First-principles data

At the rVV10 level, monoclinic ordered In0.25Al0.625Ga0.125Se0.5S0.5 (#8) shows a hole mass (harmonic mean over directions) of 0.506 m_e.
According to hybrid DFT (HSE06), orthorhombic ordered Cd0.75Zn0.25O (#65) has a calculated widest gap near the Fermi level of 0.918 eV and a calculated gap between filled and empty levels of 0.918 eV. In the lab, Cd0.75Zn0.25O (alloy, Fm-3m) shows an optical gap of 2.8 eV.
According to DFT (LDA), Ti10Ga6N (P-31m) (remark: doubtful: it includes the strain energy of another functional's geometry) has an energy of formation of -0.75 eV per atom.
According to hybrid DFT (HSE06), Cs2CdAsH (P21/m) has a calculated band gap of 2.06 eV.
At the hybrid DFT (HSE06) level, Hf3TiCr2Si4 (Amm2) (remark: doubtful: the cell and its end members may not have kept one structure) shows an energy of mixing from Hf2CrSi2 and Ti2CrSi2 in the P4/mbm structure of 10.66 meV/atom.
At the r2SCAN+D3(BJ)-ATM level, the Mg_In defect (site 3 of 3) in orthorhombic In3N2P (#36) (1 in 12) shows a substitution energy of -0.60 eV.
At the hybrid DFT (HSE06) level, the Mn_Pd defect in orthorhombic PdSe2 (#61) (1 in 8) shows a calculated gap between filled and empty levels of 0.000 eV.
According to DFT-PBEsol, Y6AlTe2 (P-62m) has a bulk modulus of 59 GPa.
According to DFT (r2SCAN), the Vac_Ni^0 defect in hexagonal GeNiTa (#189) (27-atom cell, from the pure elements) has a defect formation energy of 1.22 eV.
According to DFT (r2SCAN), a neutral Pd vacancy (site 1 of 3) in CaPd6Cu6 (C2/m) (26-atom cell, from the pure elements) has a defect formation energy of 1.39 eV.
According to optB86b-vdW, 3R-NbSe2 has a density of states within about 0.4 eV of the Fermi level of 0.738 states/eV per atom.
At the GAM level, the Vac_Al^0 defect in tetragonal AlCo2Mo (#123) (32-atom cell) shows a density of states within about 0.4 eV of the Fermi level of 0.770 states/eV per atom.
At the HISS level, β-MgMoO4 shows a calculated widest gap near the Fermi level of 6.118 eV and a calculated gap between filled and empty levels of 6.118 eV. Experiment gives MgMoO4 (C2/m) a band gap of 4.97 eV (single crystal, optical absorption edge).
At the rMS-RPBEl level, monoclinic Se3Sn (#11) (remark: doubtful: it relaxed to a cell whose proportions differ from the given one's by over 8%) shows an energy of formation of -0.06 eV per atom.
At the DFT-PBEsol level, orthorhombic Al2NP (#26) (remark: without LO-TO splitting) shows a top optical phonon of 661 cm⁻¹.
At the r2SCAN+SOC level, Ba substituting for Rb in RbKCuAs (P21/m) (1 in 8) (remark: doubtful: it includes the strain energy of another functional's geometry) shows a substitution energy of 0.20 eV.